DFT results

Calculations on CuZnO2 [Ima2] with revPBE yield a DOS near EF (about ±0.4 eV) of 0.686 states/eV per atom, a spin polarisation in the vicinity of the Fermi level of -30.05 % and a largest local magnetic moment (spin contribution) of 0.396 μ_B.
With WC, we obtain for bismuth [P4/nmm, tetragonal] a DOS near EF (about ±0.4 eV) of 0.569 states/eV per atom.
Calculations on Mo3ReS8 [P-6m2, hexagonal] with DFT (PBE) yield a DOS near EF (about ±0.4 eV) of 0.257 states/eV per atom.
Calculations on TiMoS5 [Pmn21, orthorhombic] (under 3 GPa) with RPBE yield a DOS near EF (about ±0.4 eV) of 0.567 states/eV per atom.
With vdW-DF, we obtain for TaNb2WC2 [P3m1] (-3% biaxial strain in the (0001) plane) a DOS near EF (about ±0.4 eV) of 0.398 states/eV per atom.
Calculations on Ba3Au2 [R-3, rhombohedral] (+2% biaxial strain parallel to (0001), zero out-of-plane strain) with r2SCAN+SOC yield a DOS near EF (about ±0.4 eV) of 0.834 states/eV per atom.
With PBE+D3(BJ), we obtain for ordered MoSe0.25Te1.75 [Pm, monoclinic] a DOS near EF (about ±0.4 eV) of 0.369 states/eV per atom.
With DFT (PBE), we obtain for HfMn6Sn6 [P6/mmm, hexagonal] (ferromagnetic configuration) a DOS near EF (about ±0.4 eV) of 0.544 states/eV per atom, a spin polarisation in the vicinity of the Fermi level of -4.47 % and a largest local magnetic moment (spin contribution) of 2.349 μ_B. Experimentally, HfMn6Sn6 (P6/mmm) has an ordered moment of 2.18 μB (for Mn, at 2 K, by neutron diffraction).
With DFT (PBEsol), we obtain for ordered W0.5Mo0.5Se0.25Te1.75 [Pm, monoclinic] a DOS near EF (about ±0.4 eV) of 0.305 states/eV per atom.
Calculations on PtNi6CuAl8 [Pmmm, orthorhombic] with r2SCAN meta-GGA yield a DOS near EF (about ±0.4 eV) of 0.334 states/eV per atom.
With DFT (PBE), we obtain for NbTiN2 [C2] a DOS near EF (about ±0.4 eV) of 0.431 states/eV per atom.
With LDA (VWN), we obtain for Zr2CN [Fmmm] a DOS near EF (about ±0.4 eV) of 0.236 states/eV per atom.
Calculations on HfNb3O8 [C2/m, monoclinic] with SCAN yield a DOS near EF (about ±0.4 eV) of 0.532 states/eV per atom.
Calculations on diniobium carbide [Fd-3m, cubic] with DFT (PBEsol) yield a DOS near EF (about ±0.4 eV) of 0.723 states/eV per atom.
Calculations on BaZrNi10 [P6/mmm, hexagonal] with DFT (PBE) yield a DOS near EF (about ±0.4 eV) of 1.185 states/eV per atom, a spin polarisation in the vicinity of the Fermi level of -32.45 % and a largest local magnetic moment (spin contribution) of 0.366 μ_B.
With DFT-LDA, we obtain for Mn4Ni3Pd [Im-3m, cubic] (lattice fixed to that of Mn4Zn3Pd) a DOS near EF (about ±0.4 eV) of 0.875 states/eV per atom and a largest local magnetic moment (spin contribution) of 3.260 μ_B.
Calculations on K4Bi3 [Cmcm] with PBE+D3(BJ) yield a DOS near EF (about ±0.4 eV) of 0.402 states/eV per atom.
With AM05, we obtain for Ru2PtAg [P3m1, trigonal] (under 4 GPa) a DOS near EF (about ±0.4 eV) of 0.693 states/eV per atom.
With r2SCAN meta-GGA, we obtain for Ti6CN5 [P2/m, monoclinic] (uniaxial strain ε = +3% along [010]) (remark: doubtful: the average over energy may be far from the value at the Fermi level itself, and can even change the other way) a DOS near EF (about ±0.4 eV) of 0.393 states/eV per atom.
With r2SCAN meta-GGA, we obtain for Sn2Ge3Si7 [Cm, monoclinic] (ε = +3% along [001], all other strain components zero) a DOS near EF (about ±0.4 eV) of 0.163 states/eV per atom, an energy relative to the unstrained structure of 9.980 meV per atom and a uniaxial stress σ (positive in tension) of 4.631 GPa.
With DFT (PBE), we obtain for PdNi [Pmmn, orthorhombic] (AFM, alternating (110) planes) (remark: doubtful) a DOS near EF (about ±0.4 eV) of 1.888 states/eV per atom.
Calculations on ZrTi7N8 [C2/m] (+1% biaxial strain in the (001) plane, other dimensions held) with AM05 yield a DOS near EF (about ±0.4 eV) of 0.409 states/eV per atom.
Calculations on HfZr5N6 [P-6m2, hexagonal] (+3.6% equibiaxial strain in (10-10)) with r2SCAN meta-GGA yield a DOS near EF (about ±0.4 eV) of 0.309 states/eV per atom, an energy relative to the unstrained structure of 50.66 meV per atom and an average in-plane normal stress (+ tensile, − compressive) of 17.77 GPa.
With DFT-LDA, we obtain for TiTaO4 [P-421m, tetragonal] (-2.25% equibiaxial strain in (001)) a DOS near EF (about ±0.4 eV) of 0.527 states/eV per atom, a spin polarisation in the vicinity of the Fermi level of 50.23 % and a largest local magnetic moment (spin contribution) of 0.700 μ_B.
With DFT (PBE), we obtain for VNbMo2O10 [P4mm, tetragonal] (applied [001]–[100] shear of +2.4%) a DOS near EF (about ±0.4 eV) of 0.250 states/eV per atom, a spin polarisation in the vicinity of the Fermi level of -10.11 %, a largest local magnetic moment (spin contribution) of 0.544 μ_B, an energy relative to the unstrained structure of 0.543 meV per atom and a τ of 0.478 GPa.
With revPBE, we obtain for RuNi7Si4 [P-3m1] (remark: doubtful: the average over energy may be far from the value at the Fermi level itself, and can even change the other way) a DOS near EF (about ±0.4 eV) of 0.572 states/eV per atom.
With WC, we obtain for fcc cobalt (ferromagnetic configuration) a DOS near EF (about ±0.4 eV) of 1.073 states/eV per atom, a spin polarisation in the vicinity of the Fermi level of -66.98 % and a largest local magnetic moment (spin contribution) of 1.704 μ_B. In experiments on Co (cubic close-packed (fcc), nanocrystalline, Fm-3m), the ordered moment is 1.8 μB (film, 21.6 nm, for Co, 300 K, SQUID magnetometry).
Calculations on TaSiC2 [Pm, monoclinic] (uniaxial strain ε = -2.25% along [001]) with SCAN yield a DOS near EF (about ±0.4 eV) of 0.316 states/eV per atom.
With DFT (PBE), we obtain for RuCo11 [Pmm2, orthorhombic] a DOS near EF (about ±0.4 eV) of 1.095 states/eV per atom, a spin polarisation in the vicinity of the Fermi level of -37.10 % and a largest local magnetic moment (spin contribution) of 1.722 μ_B.
With DFT (PBE), we obtain for GeSi8C3 [Cm, monoclinic] (ε = +2% along [001], all other strain components zero) a DOS near EF (about ±0.4 eV) of 0.133 states/eV per atom.
Calculations on MgCu7O8 [Pm, monoclinic] with DFT (PBE) yield a DOS near EF (about ±0.4 eV) of 1.012 states/eV per atom.
Calculations on Cr2WTa3C6 [P3] with DFT (PBE) yield a DOS near EF (about ±0.4 eV) of 0.420 states/eV per atom.